DFT-r2SCAN gives the (001) surface of BaCuSi (P213) (13.1 Å film) a work function of 2.86 eV.

DFT-PBEsol gives the neutral Li interstitial in Ba$_2$ZrSnO$_6$ (Fm$\bar{3}$m) (40 atoms per supercell) (remark: doubtful: the cell isn't fully relaxed) a calculated widest gap near the Fermi level of 4.067 eV and a calculated gap between filled and empty levels of 0.000 eV. In the lab, undoped BaZr0.5Sn0.5O3 (alloy, Pm-3m) shows a band gap of 4.2 eV (UV-vis diffuse reflectance at room temperature).

DFT-HSE06 gives the (100) surface of Co5NiAl6 (P2/m) (12.0 Å film) (remark: doubtful: it includes the strain energy of another functional's geometry) a surface energy of 2.27 J/m2.

DFT-PBEsol gives the (100) surface of LaCoGe3 (I4mm) (6.5 Å film) a surface energy of 1.20 J/m2.